Q: What does r²SCAN give for Mn₂RuSn (I4̄m2)?
A: The shear modulus is 71 GPa and the Young's modulus E is 182 GPa.

Task: estimate the r²SCAN result for PtSe (R3̄m).
Answer: shear modulus 26 GPa and Young's modulus E 68 GPa

Task: estimate the r²SCAN result for NbCoPd₄ (Amm2).
Answer: shear modulus 83 GPa and Young's modulus E 218 GPa

Q: What does r²SCAN give for Na2RaSiO4 (I-42m)?
A: The shear modulus is 35 GPa and the Young's modulus E is 92 GPa.

Task: estimate the r²SCAN result for Lu₃Fe₂Si₂As (Cmcm).
Answer: shear modulus 63.7 GPa and Young's modulus E 156 GPa

Q: What does r²SCAN give for GeReO₄ (Cmmm)?
A: The shear modulus is 113 GPa and the Young's modulus E is 296 GPa.

Task: estimate the r²SCAN result for MgHgSi₂P₄ (I4̄).
Answer: shear modulus 41 GPa and Young's modulus E 106 GPa

Q: What does r2SCAN+rVV10 give for LaMgGaTe₄ (I222)?
A: The shear modulus is 21 GPa and the Young's modulus E is 53 GPa.

Q: What does r²SCAN give for Na₆Cd₂O₂(O₂)₃ (R3m)?
A: The shear modulus is 27 GPa and the Young's modulus E is 71 GPa.

Q: What does r²SCAN give for Th₂HfTaSb₂ (Immm)?
A: The shear modulus is 42.8 GPa and the Young's modulus E is 114 GPa.

Q: What does r²SCAN give for PrMn₂GeSi (I4mm)?
A: The shear modulus is 63 GPa and the Young's modulus E is 151 GPa.

Q: What does r²SCAN give for Cu3O4 (P-1)?
A: The shear modulus is 20 GPa and the Young's modulus E is 54 GPa.

Q: What does r²SCAN give for Zr₂NbAl (P4₂/mmc)?
A: The shear modulus is 48 GPa and the Young's modulus E is 127 GPa.

Task: estimate the r²SCAN result for Fe₃NiGe₄ (R3).
Answer: shear modulus 69 GPa and Young's modulus E 173 GPa

Task: estimate the r²SCAN result for TiCoRhIn (F-43m).
Answer: shear modulus 72 GPa and Young's modulus E 190 GPa

Q: What does r²SCAN give for Os6PtB7 (P-6m2)?
A: The shear modulus is 198.4 GPa and the Young's modulus E is 502 GPa.

Experimentally, GeO2 (amorphous, vitreous) has a shear modulus of 18.1 GPa (298 K) and a Young's modulus of 43.3 GPa (298 K).
Q: What does r²SCAN give for GeO2 (C2/m)?
A: The shear modulus is 49 GPa and the Young's modulus E is 130 GPa.

Q: What does r²SCAN give for Ba₃Nb₂Mo₂O₁₂ (C2/c)?
A: The shear modulus is 109 GPa and the Young's modulus E is 273 GPa.

Experimentally, RbF (Fm-3m) has a shear modulus of 13 GPa (rocksalt) and a Young's modulus of 33.35 GPa (NaCl structure, polycrystal, 298 K, Voigt-Reuss-Hill average of single-crystal constants, from single-crystal elastic constants).
Task: estimate the r²SCAN result for B1 RbF.
Answer: shear modulus 14 GPa and Young's modulus E 37 GPa

Q: What does r²SCAN give for NiRhAl₂ (P4/mmm)?
A: The shear modulus is 90 GPa and the Young's modulus E is 233 GPa.

When MnTe (F-43m) is measured, the Young's modulus is 34 GPa (film, nanoindentation on the).
Q: What does r²SCAN give for α-MnTe (P6₃/mmc)?
A: The shear modulus is 25 GPa and the Young's modulus E is 65 GPa.

Q: What does r2SCAN+rVV10 give for Th₃IrH₄O₄ (P4/mmm)?
A: The shear modulus is 63 GPa and the Young's modulus E is 169 GPa.

Task: estimate the r2SCAN+U result for Ba₂Mn(OH)₆ (P2₁/c).
Answer: shear modulus 20 GPa and Young's modulus E 53 GPa

Task: estimate the r2SCAN+U result for K₄Fe₃GaO₈ (P2₁/c).
Answer: shear modulus 29 GPa and Young's modulus E 74 GPa